First-principles data

When MgTe (F-43m) (+1% uniaxial strain along [001]) is calculated with PBEsol+D3(BJ)-ATM, the strain energy is 0.185 meV atom⁻¹ and the axial stress under uniaxial loading (tensile positive) is 0.188 GPa. We ran PET-MAD-S 1.6 (machine-learned potential) on MgSiPAs (I2<sub>1</sub>2<sub>1</sub>2<sub>1</sub>) and found that its G<sub>VRH</sub> is 33.97 GPa, its Young's modulus E in the Hill approximation is 87.02 GPa, its Poisson's ratio (Voigt–Reuss–Hill average) is 0.281, its polycrystalline longitudinal sound velocity is 6.131 km/s, its shear sound speed (polycrystalline) is 3.385 km/s and its Debye temperature (elastic) is 399.8 K. We ran AM05 on InAl4P4As (R3m) and found that its atomic volume is 22.1 Å^3/atom. We ran HSE06 on Rh<sub>2</sub>Cu (I4/mmm) and found that its atomic volume is 13.2 Å^3/atom. We ran PBEsol on TiNbMo<sub>3</sub>Al (Amm2) (remark: without LO-TO splitting) and found that its highest Γ-point phonon frequency is 342 1/cm. We ran GW (G0W0 from PBEsol) on In<sub>2</sub>Al<sub>5</sub>Sb<sub>4</sub>As<sub>3</sub> (R3m) and found that its calculated energy gap is 1.06 eV. When Be<sub>3</sub>Mg<sub>3</sub>S<sub>5</sub>Te (P3m1) is calculated with PBEsol, the minimum optical phonon frequency ω<sub>min</sub> at the Γ point (imaginary modes negative) is 38.05 1/cm, the average electronic part of the relative permittivity is 5.100 and the zero-frequency electronic refractive index (directional average) is 2.258. When LiFeBr4 (I-4) is calculated with PBEsol (remark: without LO-TO splitting), the highest Γ-point phonon frequency is 304 1/cm. We ran PBEsol on MoRu<sub>2</sub>Ni (P-6m2) (P = 3 GPa) and found that its phonon contribution to the basal-plane electrical resistivity at 300 K is 21.63 μΩ cm, its c-axis electron-phonon resistivity at 300 K is 28.17 μΩ cm, its λ<sub>ep</sub> is 0.711 and its electronic mean free path ℓ at 300 K is 2.797 nm. When β-WB (-2.4% uniaxial deformation along [010]) is calculated with r2SCAN, the cell length a is 3.188 angstrom, the b-axis lattice constant is 8.255 angstrom, the lattice constant c is 3.117 angstrom, the ρ<sub>calc</sub> is 15.76 g/cm³, the mean nearest-neighbor separation is 2.099 angstrom and the shortest bond length from B to its first coordination sphere is 1.869 angstrom. Measurements on WB (Cmcm) find a = 3.135, b = 8.454, c = 3.066 Å (on the paper's own axes). Measurements on unstrained WB (β, Cmcm) find a density of 16 g/cm³. We ran RPA@r²SCAN on Zr<sub>4</sub>CO<sub>3</sub> (Pm-3m) (remark: doubtful: the cell and its end members may not have kept one structure) and found that its mixing energy relative to ZrC and ZrO in the Fm-3m structure is -93.32 meV atom⁻¹. When LaIBr<sub>2</sub> (Cmc2<sub>1</sub>) is calculated with r²SCAN+D3(BJ), the minimum optical phonon frequency ω<sub>min</sub> at the Γ point (imaginary modes negative) is 47.87 1/cm.